Computed values

## MoTiGe2Si2 (No. 38), -2% uniaxial strain along [001]
r²SCAN results
remark: without LO-TO splitting
highest Γ-point phonon frequency: 340 1/cm

## rock-salt TiN, +1.5% biaxial strain in the (001) plane
r²SCAN results
electrical resistivity at 300 K: 19.4 micro-ohm cm
lab value: unstrained TiN (face-centred cubic, Fm-3m): resistivity = 25 μΩ cm (298 K)

## InAu2 (No. 139)
r²SCAN results
E_form: -0.18 eV per atom

## GaNb2C MAX phase (No. 194), +0.8% biaxial strain in the (10-10) plane
r²SCAN results
unit cell dimension c: 13.66 Å
calculated density: 7.615 g/cc
average nearest-neighbour interatomic distance: 2.346 Å
minimum distance from Nb to its nearest neighbors: 2.181 Å
first-shell Nb bond distance (max.): 2.194 Å
ε_⊥ (normal to the (10-10) plane): -0.613 %
lab value: unstrained GaNb2C (P63/mmc): a = 3.13, c = 13.56 Å (powder), density = 7.73 g/cm³ (theoretical density from lattice parameters)

## Al3Co3VNb2Li3 (No. 44)
revPBE0 results
G_H: 99.03 GPa
polycrystalline Young's modulus (Hill): 245.3 GPa
largest normal-mode wavenumber at the simulation cell's Brillouin-zone center: 549.6 1/cm
E_mix (ref. LiNbCoAl and LiVCoAl, both F-43m): 8.715 meV/atom
Poisson's ratio ν_H in the Hill approximation: 0.238
longitudinal acoustic velocity (polycrystalline average): 7.110 km s⁻¹

## Sc4IrZn3 (P4/mmm)
vdW-DF-cx results
calculated E_g: 0.00 eV

## ordered Ge0.5Si0.5C (No. 160), +0.5% uniaxial strain along [0001]
PET-OMAD-S (machine-learned potential) results
lattice thermal conductivity (κ_xx + κ_yy + κ_zz)/3 at 300 K: 176.0 W/m-K
lattice thermal conductivity perpendicular to the c axis at 300 K: 203.1 W/m-K
κ_L along the c axis at 300 K: 121.8 W/m-K
isotropic average of the lattice thermal conductivity tensor at 300 K in the absence of isotopic disorder: 233.2 W/m-K

## MoTeS4 (No. 10), +2% biaxial strain in the (100) plane
OFR2 results
density of states within about 0.2 eV of the Fermi energy: 0.221 states/eV per atom
spin polarization around the Fermi energy: 99.01 %
largest single-site spin moment (m_max): 1.816 Bohr magnetons

## Zr2TiGeO8 (C222)
r²SCAN results
atomic volume: 12.6 A^3/atom

## ScPdAs (Pnma)
r²SCAN results
atomic volume: 17.1 A^3/atom

## Cd2Ba2O2SeTe (No. 156)
r2SCAN+D3(BJ) results
E_form: -1.82 eV per atom

## MgB2GeO6 (No. 148), +3% biaxial strain in the (11-20) plane
HSE06+BSE results
binding energy of the lowest Q = 0 exciton: 0.754 eV
photon energy of the first optically allowed exciton resonance: 5.495 eV
n(589 nm) with excitonic effects: 1.846

## ordered LiCaBr0.5Cl2.5 (No. 1)
SevenNet-0 (machine-learned potential) results
incompressibility: 17 GPa

## SnLa3O (No. 221)
r²SCAN results
a-axis lattice constant: 5.060 Å
calculated density: 7.066 g/cc
average nearest-neighbour interatomic distance: 2.740 Å

## Pt4Ti3 (No. 139), +0.8% uniaxial strain along [100]
HSE results
remark: without LO-TO splitting
highest Γ-point phonon frequency: 288 1/cm

## W2HfN3 (No. 155)
PET-MAD-S 1.6 (machine-learned potential) results
E_form: -0.81 eV per atom

## TaFePbSrO6 (No. 216)
SCAN results
remark: not the ground state
net magnetic moment μ: 0.50 μB/atom

## Ba2RbSbO (No. 123)
ωB97X results
atomic volume: 33.0 A^3/atom

## BiNa3S4 (No. 217)
GGA-PBEsol results
m_e*: 0.54 m_e

## Au2Pd4MnMgN2 (No. 139)
HISS results
remark: not the ground state
density of states within about 0.2 eV of the Fermi energy: 0.168 states/eV per atom
spin polarization around the Fermi energy: -3.41 %
largest single-site spin moment (m_max): 3.706 Bohr magnetons

## ordered Zn0.5Hg0.5S0.25Te0.75 (No. 160), on the lattice of Cd2Hg2STe3
GGA-PBEsol results
average nearest-neighbour interatomic distance: 2.650 Å
average nearest-neighbor distance at the 4-coordinate Zn site: 2.693 Å

## Li2IBr (I-42d)
vdW-DF-cx results
atomic volume: 29.6 A^3/atom

## GaIn2Zr3 (No. 123)
HSE results
atomic volume: 20.8 A^3/atom

## In2AuAsTe2 (No. 119)
HSE results
E_form: -0.34 eV per atom